Q: What does TASK give for B1 magnesium sulphide (under biaxial strain of +2.25% in the (111) plane, other dimensions fixed)?
A: The hole effective mass mh* harmonically averaged over directions is 0.589 m0.

Task: estimate the CHGNet 0.3.0+D3(BJ) (machine-learned potential) result for tantala (space group Cmmm) (starting from the P2/m structure).
Answer: volume per atom 14 Å^3/atom
Experiment gives Ta2O5 (Pmmm) a volume of 12.73 Å³/atom (diffraction).

Q: What does DFT-PBE give for KLaZr2O6 (space group P4/mmm) (remark: doubtful)?
A: The hole effective mass mh* harmonically averaged over directions is 1.661 m0.

Q: What does DFT-PBE give for body-centered cubic niobium metal?
A: The density of states within about 0.2 eV of the Fermi energy is 1.529 states/eV per atom, the ⟨vF⟩ is 5.603 10⁵ m/s, the Voigt–Reuss–Hill shear modulus is 26.40 GPa, the VRH Young's modulus is 75.31 GPa, the elastic constant C11 is 244.8 GPa and the elastic constant C12 is 132.7 GPa.
In experiments on Nb (Im-3m), the shear modulus is 37.5 GPa (bcc, polycrystal, 298 K, commercial purity), the Young's modulus is 105 GPa (bcc, 298 K), the C11 is 246 GPa (bcc) and the C12 is 135 GPa (single crystal, 300 K).

Task: estimate the DFT-PBEsol result for tungsten triselenide (space group Pm-3m).
Answer: density of states within about 0.2 eV of the Fermi energy 0.681 states/eV per atom and ⟨vF⟩ 6.000 10⁵ m/s

Task: estimate the DFT-PBE result for wurtzite InN (space group P63mc).
Answer: unit-cell parameter a 3.583 Å, cell length c 5.791 Å, density ρ 6.647 g/cc, avg. NN distance rNN 2.184 Å and shortest interatomic distance involving In 2.184 Å
When it is measured, a = 3.545, c = 5.703 Å (wurtzite, 298 K) and the density is 6810 kg/m³ (wurtzite, 300 K).

Q: What does RPBE give for iron tetraboride (space group Pnnm) (5 GPa)?
A: The calculated VBM–CBM gap is 0.0 eV.
In experiments on FeB4 (Pnnm) at ambient pressure, the band gap is 0 eV (a metal, no gap).

Task: estimate the DFT-PBEsol result for hexagonal diamond (carbon) (6 GPa).
Answer: hole effective mass mh* harmonically averaged over directions 0.454 m0
In the lab, C (diamond, Fd-3m) at ambient pressure shows a hole mass of 0.75 m_e (Hall effective mass).

Q: What does PBE+D3(BJ) give for Pt3S2Se4 (space group C2/m)?
A: The volume per atom is 19 Å^3/atom.

Task: estimate the PBE0 result for CdZnSSe (space group P3m1).
Answer: calculated VBM–CBM gap 2.4 eV
When Cd0.5Zn0.5S0.5Se0.5 (wurtzite, P63mc) is measured, the band gap is 2.43 eV (film, 300 K, optical transmission).

Task: estimate the DFT (r2SCAN) result for CuMnSe2O6 (space group P2_1/c).
Answer: net magnetization 0.4 μ_B/atom

Q: What does DFT-PBE give for LiMnS2 (space group R-3m) (-0.75% biaxial strain in the (10-10) plane) (remark: not the ground state)?
A: The calculated VBM–CBM gap is 0.0 eV.

Task: estimate the DFT (LDA) result for BaCoOSe (space group Cmcm).
Answer: density of states within about 0.2 eV of the Fermi energy 0.720 states/eV per atom, spin polarization around the Fermi energy -52.81 % and maximum local spin moment 2.195 Bohr magnetons

Task: estimate the SCAN result for rhombohedral BFO (space group R3c) (4 GPa).
Answer: net magnetization 0.0 μ_B/atom
When BiFeO3 (perovskite) is measured, the saturation moment per atom is 0.01 μB (in a saturating field, 5 K, weak ferromagnetism of canted antiferromagnet, epitaxial film, SQUID magnetometry).

Task: estimate the DFT (LDA) result for Cs2FeGaS4 (space group C2) (-3% equibiaxial strain in (001)).
Answer: longest center-to-vertex distance in the S coordination polyhedron 2.265 Å and strain along the (001) plane normal 1.264 %

Task: estimate the DFT-PBEsol result for HfWO5 (space group Pm) (+1.5% equibiaxial strain in (100)).
Answer: ΔE vs. the undeformed cell 3.856 meV/atom and avg. in-plane stress (+ = tension) 3.151 GPa